Within r²SCAN, a neutral missing Hf atom (site 1 of 2) in Hf4InTe8 (R-3m) (26-atom host supercell) is found to have a density of states within about 0.4 eV of the Fermi level of 0.277 states/eV per atom.

A Cr atom occupying a Mo lattice site in cubic perovskite BaMoO3 (Pm-3m) (substitution level 1/8) was studied in DFT-LDA, where its density of states within about 0.4 eV of the Fermi level equals 0.389 states/eV per atom, its spin polarisation near the Fermi level equals 6.43 % and its largest spin moment on one atom equals 2.426 μB.

Within r²SCAN, a Si atom occupying a Ge lattice site (next to 1 Ge and 4 Rh) in Ge4IrRh3Y2 (C222) (substitution level 1/12) is found to have a density of states within about 0.4 eV of the Fermi level of 0.434 states/eV per atom.

Within vdW-DF2, a Sn atom occupying a Bi lattice site in BiGaNi5 (P4/mmm) (substitution level 1/4) is found to have a density of states within about 0.4 eV of the Fermi level of 0.737 states/eV per atom.

InPt7 (Fm-3m) was studied in rev-vdW-DF2, where its density of states within about 0.4 eV of the Fermi level equals 1.161 states/eV per atom.

A S atom occupying a Sb lattice site (next to 1 In and 5 Sn) in InSb3Sn2 (I4/mmm) (substitution level 1/15) was studied in GGA-PBEsol, where its substitution energy equals -0.62 eV.

Ba4O3S (P-43m) was studied in GGA-PBEsol, where its mean electron mass equals 0.39 electron masses.

the (010) Mg2S3TeZn2 surface (Cm) (4.0 Å thin film) was studied in HSE, where its electron affinity equals 2.80 eV.

the (11-20) β-CN2Sr surface (R-3m) (7.9 Å thin film) was studied in CHGNet 0.3.0 (machine-learned potential), where its surface energy equals 0.39 J/m².

Within DD-r²SCANH, Ge substituting for Al in Na3AlF6 (P21/c) (1 in 4) is found to have a calculated widest gap near the Fermi level of 6.639 eV, a calculated gap between filled and empty levels of 5.292 eV, a net spin moment of the cell of 1 μB and a largest spin moment on one atom of 0.337 μB.

the (100) Mo8V3 surface (C2/m) (9.4 Å thin film) was studied in BEEF-vdW (remark: doubtful: it includes the strain energy of another functional's geometry), where its surface energy equals 3.13 J/m².

Within r²SCAN, a Cr atom occupying a Ni lattice site (site 1 of 2) in GeNi3S4 (I-42m) (substitution level 1/12) (remark: doubtful: it includes the strain energy of another functional's geometry) is found to have a substitution energy of -0.16 eV.

Within DD-RSH-CAM, AlIn5P6 (C2) is found to have a calculated widest gap near the Fermi level of 1.747 eV and a calculated gap between filled and empty levels of 1.747 eV.

the (10-10) Mg3N2 surface (P63/mmc) (6.0 Å thin film) was studied in HSE12, where its calculated smallest direct gap equals 1.672 eV. Experimentally, bulk Mg3N2 (Ia-3) has a band gap of 2.8 eV.

the (11-20) Al3As2InN2 surface (P3m1) (5.5 Å thin film) was studied in HSE (remark: doubtful: it includes the strain energy of another functional's geometry), where its surface energy equals 0.61 J/m².

Within HSE, a neutral Se-on-S antisite (site 1 of 5) in Hg2S5Se3Zn6 (R3m) (48-atom simulation cell, with respect to the elemental phases) is found to have a defect formation energy of 0.02 eV.